{"formula": "Pt7Co2", "sg": "No. 162", "xc": "DFT-PBEsol", "formation enthalpy [eV per atom]": 0.0}
{"formula": "ZnHg3Mg2S6", "sg": "No. 156", "case": "at 2 GPa", "xc": "DFT-HSE06", "calculated band gap Eg [eV]": 1.6}
{"formula": "Al5CuAg2", "sg": "No. 65", "case": "-0.75% biaxial strain in the (010) plane", "xc": "DFT-r2SCAN", "density of states within about 0.2 eV of the Fermi energy [states/eV per atom]": 0.323, "ΔE vs. the undeformed cell [meV atom⁻¹]": 1.323, "average in-plane normal stress (+ tensile, − compressive) [GPa]": -1.735}
{"formula": "BiSc2NaO6", "sg": "No. 146", "xc": "WC", "electron effective mass [m0]": 0.66}
{"formula": "Mn5Fe2Ni7", "sg": "P4/mmm", "case": "+2.4% biaxial strain in the (001) plane", "xc": "DFT-HSE06", "calculated band gap Eg [eV]": 0.0}
{"formula": "Pt3ZnSb2", "sg": "Cmcm", "case": "on the lattice of Pt3BiSb2", "xc": "SOGGA11", "calculated band gap Eg [eV]": 0.0}
{"formula": "CuPdLa2Ge2", "sg": "No. 187", "case": "on the lattice of La2NiCuGe2", "xc": "DFT-PBEsol", "remark": "doubtful: the average over energy may be far from the value at the Fermi level itself, and can even change the other way", "density of states within about 0.2 eV of the Fermi energy [states/eV per atom]": 0.448}
{"formula": "CaScAgTe3", "sg": "Cmcm", "xc": "DFT-HSE06", "calculated smallest valence-to-conduction band gap at the same k-point [eV]": 1.188}
{"formula": "GaIn7P5Sb3", "sg": "No. 160", "xc": "optB88-vdW", "calculated band gap Eg [eV]": 0.0}
{"formula": "sodium hexafluorotantalate", "sg": "No. 132", "xc": "DFT-PBEsol", "directional harmonic mean hole mass ⟨1/mh*⟩⁻¹ [m0]": 4.845, "elastic stiffness constant C11 [GPa]": 45.99, "elastic stiffness constant C12 [GPa]": 17.03, "elastic stiffness constant C13 [GPa]": 14.79, "elastic stiffness constant C33 [GPa]": 38.15}
{"formula": "MoAu4", "sg": "C2/m", "case": "+1% biaxial strain in the (010) plane", "xc": "PET-OMat-S (machine-learned potential)", "ΔE vs. the undeformed cell [meV atom⁻¹]": 0.829, "average in-plane normal stress (+ tensile, − compressive) [GPa]": 0.673}
{"formula": "HfRh4In2Si", "sg": "P4/mmm", "case": "-1% biaxial strain in the (001) plane", "xc": "PET-OMat-S (machine-learned potential)", "volume [Å³ per atom]": 16}
{"formula": "Hf9Mg2CaN3", "sg": "No. 164", "xc": "DFT-r2SCAN", "density of states within about 0.4 eV of the Fermi energy [states/eV per atom]": 0.574}
{"formula": "Al5CuRh4", "sg": "No. 123", "xc": "SOGGA11", "elastic stiffness constant C33 [GPa]": 239.2, "elastic stiffness constant C44 [GPa]": 96.92, "Poisson's ratio (Hill)": 0.281, "aggregate compressional wave velocity VP [km/s]": 6.151, "speed of sound (shear waves, polycrystal) [km/s]": 3.395, "ΘD (elastic) [K]": 472.6}
{"formula": "RuCoNiCu2Al5", "sg": "Amm2", "case": "-2.4% uniaxial strain along [001]", "xc": "DFT-PBEsol", "volume [Å³ per atom]": 12}
{"formula": "FeBaSb2O6", "sg": "No. 146", "xc": "DFT-PBEsol", "min. optical phonon freq. at Γ (imag. as negative) [1/cm]": 77.97}
{"formula": "In4NAs2Sb", "sg": "No. 160", "case": "-2% uniaxial strain along [0001]", "xc": "DFT-PBEsol", "density of states within about 0.2 eV of the Fermi energy [states/eV per atom]": 0.121, "ΔE vs. the undeformed cell [meV atom⁻¹]": 3.347, "uniaxial stress (+ tensile, − compressive) [GPa]": -1.913}
{"formula": "rhombohedral LaFeO3", "sg": "R-3c", "case": "+1% uniaxial strain along [11-20]", "xc": "PBEsol+DMFT", "largest persistent d-electron local moment in the paramagnet [Bohr magnetons]": 4.644, "largest unscreened (instantaneous) d-shell local moment [Bohr magnetons]": 4.676}
{"formula": "Sn2BO3Br", "sg": "P321", "xc": "DFT-r2SCAN", "directional harmonic mean hole mass ⟨1/mh*⟩⁻¹ [m0]": 1.010, "shear modulus (VRH average) [GPa]": 16.89, "E_VRH [GPa]": 44.11, "elastic stiffness constant C11 [GPa]": 83.03, "elastic stiffness constant C12 [GPa]": 50.94}
{"formula": "lead metastannate", "sg": "No. 140", "case": "-0.75% biaxial strain in the (001) plane", "xc": "PET-MAD-S 1.6 (machine-learned potential)", "ΔE vs. the undeformed cell [meV atom⁻¹]": 1.219, "average in-plane normal stress (+ tensile, − compressive) [GPa]": -1.938}
{"formula": "ScBiSn2Se2S3", "sg": "No. 8", "xc": "DFT-PBEsol", "median optical excitation energy [eV]": 2.407}
{"formula": "Cr3B4", "sg": "Immm", "xc": "DFT-r2SCAN", "cell length a [Å]": 2.901, "unit-cell parameter b [Å]": 2.927, "cell parameter along the c axis [Å]": 12.98, "theoretical density [g/cm³]": 6.003, "mean nearest-neighbour (NN) spacing [Å]": 1.919, "shortest bond length from B to its first coordination sphere [Å]": 1.724, "experiment": "a = 2.949, b = 2.992 Å (powder, X-ray diffraction, on the paper's own axes), density = 5.76 g/cm³ (orthorhombic)"}
{"formula": "Al2FeHf4O", "sg": "No. 164", "xc": "DFT-r2SCAN", "total magnetic moment per atom [μB/atom]": 0.2}
{"formula": "ordered TiSe0.75S0.25", "sg": "No. 5", "xc": "SCAN+rVV10", "volume [Å³ per atom]": 16}
{"formula": "ZnSm2Si", "sg": "No. 123", "xc": "DFT-PBEsol", "remark": "doubtful", "density of states within about 0.2 eV of the Fermi energy [states/eV per atom]": 4.160}
{"formula": "C3H5N9", "sg": "No. 2", "case": "at 3 GPa", "xc": "rVV10", "electron effective mass [m0]": 1.80}
{"formula": "KBrCl6", "sg": "No. 12", "case": "+3% shear strain between [100] and [010]", "xc": "DFT-r2SCAN", "mean nearest-neighbour (NN) spacing [Å]": 2.302, "shortest bond length from Cl to its first coordination sphere [Å]": 2.015, "longest Cl bond length in the first coordination shell [Å]": 2.401}
{"formula": "LuYN2", "sg": "No. 164", "case": "+2.4% biaxial strain in the (0001) plane", "xc": "WC", "volume [Å³ per atom]": 14}
{"formula": "ordered Zr0.5Ti1.5B", "sg": "No. 2", "case": "+1.5% biaxial strain in the (100) plane, other dimensions held", "xc": "DFT-r2SCAN", "mean nearest-neighbour (NN) spacing [Å]": 2.202, "shortest bond length from Zr to its first coordination sphere [Å]": 2.496, "longest Zr bond length in the first coordination shell [Å]": 2.565}
{"formula": "ScSeCl7", "sg": "No. 1", "xc": "SG4", "remark": "doubtful", "directional harmonic mean hole mass ⟨1/mh*⟩⁻¹ [m0]": 6.636}
{"formula": "GaCo2Ge", "sg": "No. 225", "xc": "PET-OMat-S (machine-learned potential)", "bulk modulus B [GPa]": 156}
{"formula": "Tl2Co2Ir2ZrHf", "sg": "No. 115", "xc": "DFT-HSE06", "density of states within about 0.2 eV of the Fermi energy [states/eV per atom]": 0.328, "spin polarisation in the vicinity of the Fermi level [%]": 48.50, "max. atomic spin moment ms [Bohr magnetons]": 1.733}